DFT results

Within PBEsol+D3, Ga₃Al₂InN₆ (gallium aluminum indium nitride) [P31m, no. 157] is found to have a hole conductivity effective mass (directional harmonic mean) of 0.490 m_0 and a mixing energy relative to GaAlN₂ and GaInN₂ in the P3m1 structure of -24.70 meV/atom.
A (110)-oriented surface of Cs₂Te (dicesium telluride) [Pnma, no. 62] (9.7-Å-thick slab) was studied in DFT-PBEsol, where its mean distance to the closest neighbouring atom equals 3.670 Å, its slab thickness between the outermost nuclei equals 8.856 Å and its shortest interatomic distance equals 3.580 Å.
Within r2SCAN+rVV10, a (110)-oriented surface of half-Heusler niobium iron antimonide (16.8-Å-thick slab) (remark: doubtful) is found to have a computed bandgap energy of 0.00 eV. When bulk NbFeSb (F-43m) is measured, the band gap is 0.51 eV (at an unstated temperature, from high-temperature transport measurements).
A fluorine dopant on an oxygen site (F_O) (site 2 of 3) in Ta₂O₅ (ditantalum pentoxide) [Pmmn, no. 59] (F doping level: 5%) was studied in DFT-PBE (remark: doubtful), where its total spin moment per cell equals 0.203 Bohr magnetons and its largest atomic spin magnetic moment equals 0.030 Bohr magnetons.
Within DFT (LDA), a phosphorus dopant on a germanium site (P_Ge) (site 1 of 4) in GeSi₂ [P3m1, no. 156] (site fraction 1/12) is found to have an energy of substitution of 0.27 eV.
Within optB88-vdW, Ag₃Sb (silver antimonide) [Pmmn, no. 59] (remark: doubtful: it includes the strain energy of another functional's geometry) is found to have a ΔEf of 0.05 eV atom⁻¹. Experiment gives it a formation enthalpy of 0.841 kJ/mol (extrapolated from 350–500 K, at 298 K, by a solid-state galvanic cell).
A (112̄0)-oriented surface of InAlN₂ (indium aluminum nitride) [P3m1, no. 156] (5.0-Å-thick slab) was studied in PBE0@PBE, where its computed bandgap energy equals 2.52 eV. Experimentally, Al0.5In0.5N (alloy, wurtzite, P63mc) has an optical gap of 2.56 eV (film, sputtered on sapphire, degenerate n-type 10^20-10^21 cm-3, Burstein-Moss shifted).
A (0001)-oriented surface of low quartz (silicon(IV) oxide) (10.9-Å-thick slab) was studied in HSE06@PBE, where its computed direct band gap equals 5.722 eV. In the lab, bulk SiO2 (P42/mnm) shows an optical gap of 8.75 eV (single crystal, 290 K, optical absorption threshold).